We ran r²SCAN on CoAl2O4 [Fd-3m] and found that its volume is 9 Å³/atom.
We ran r²SCAN on Y2P4O13 [C2221, no. 20] and found that its volume is 14 Å³/atom. In the lab, it shows a volume of 13.56 Å³/atom (diffraction).
We ran HSE on Sr2Sn [Pnma] and found that its volume is 38 Å³/atom. Experimentally, Sr2Sn (Pnma) has a volume of 37.95 Å³/atom (diffraction).
When DyCr2Si2C [P4/mmm, no. 123] is calculated with r²SCAN, the volume is 14 Å³/atom.
We ran GGA-PBEsol on Hf5Ge3 [P63/mcm] and found that its volume is 19 Å³/atom.
We ran r²SCAN on HfAl4C4 [P-3m1, no. 164] and found that its volume is 12 Å³/atom.
We ran r²SCAN on FeAl6Ge2 [P-62m, no. 189] and found that its volume is 16 Å³/atom.
We ran r²SCAN on Ba3Bi2TeO9 [P-3c1, no. 165] and found that its volume is 17 Å³/atom. Measurements on it find a volume of 16.41 Å³/atom (diffraction).
We ran HSE on diamond cubic Si [Fd-3m] and found that its volume is 20 Å³/atom. Experimentally, Si (Fd-3m) has a volume of 20.02 Å³/atom (diffraction).
When Ba5Hg [C2/m, no. 12] is calculated with r²SCAN, the volume is 57 Å³/atom.
When Ni5Zn3 [Cmmm, no. 65] is calculated with r²SCAN, the volume is 11 Å³/atom.
When MgHgZn2S4 [I-42m, no. 121] is calculated with r²SCAN, the volume is 22 Å³/atom.